wurtzite zinc telluride (No. 186); PBE+D3; volume per atom: 29.3 Å³/atom; vs measured: volume = 27.59 Å³/atom (diffraction)